Computed values

Li₃GaAl₂O₆ in No. 12, Pb at the Al position, site fraction 1/6 by DFT-PBE → total magnetization of the cell 0.932 Bohr magnetons, max. atomic spin moment ms 0.229 Bohr magnetons
Mn2NF in R-3m, Cl substituting for F, 1 in 7 by DFT-PBE (remark: not the ground state) → substitutional energy 1.26 eV
NbRu₃ in No. 123, Cu at the Ru position (site 2 of 2), 16.7% Cu-doped, under -1.6% (001) epitaxial strain by DFT-PBEsol → DOS near EF (about ±0.4 eV) 0.943 states/eV per atom
alpha-scandium, (0001) slab, t_film = 7.6 Å by rSCAN (remark: doubtful: it includes the strain energy of another functional's geometry) → surface formation energy 1.35 J m⁻²
Sn₅Si₄C₃ in No. 8 by DFT-PBE → E_form 0.51 eV per atom
CrB-type ZrNi by DFT-PBEsol → volume 16.1 Å³/atom [experiment: volume = 16.65 Å³/atom (diffraction)]
half-Heusler YNiBi, neutral antisite Ni on the Y sublattice, periodic cell with 24 atoms by DFT-PBEsol → avg. 1NN radial relaxation around the defect (+ outward, − inward) -0.154 Å, largest displacement magnitude among host-lattice atoms 0.154 Å
Sc₃In₂N₅ in No. 166, neutral N vacancy (site 3 of 3), 30-atom cell, μi = μi(pure element) by DFT-PBE → formation energy 3.85 eV
In₂TeSe in No. 186, isolated sheet, 2-layer by r²SCAN+D3(BJ) (remark: doubtful) → E_vac − E_VBM 5.33 eV
In₃GaSe₄ in No. 8 by PBE+D4 → hole effective mass mh* harmonically averaged over directions 0.117 mₑ
W₂MoS₄Se₂ in No. 8, isolated sheet, 2-layer by PBE+D3(BJ) → cleaving energy 0.59 J m⁻²
zinc-blende SiGe in F-43m, (110) surface, 7.8 Å film, hydrogen-capped by DFT (LDA) → calculated band gap 1.13 eV [experiment: Si0.5Ge0.5 (alloy, amorphous): optical gap = 1.43 eV (film, hydrogenated a-Si,Ge:H, about 50 at.% Ge, magnetron sputtered, Tauc plot)]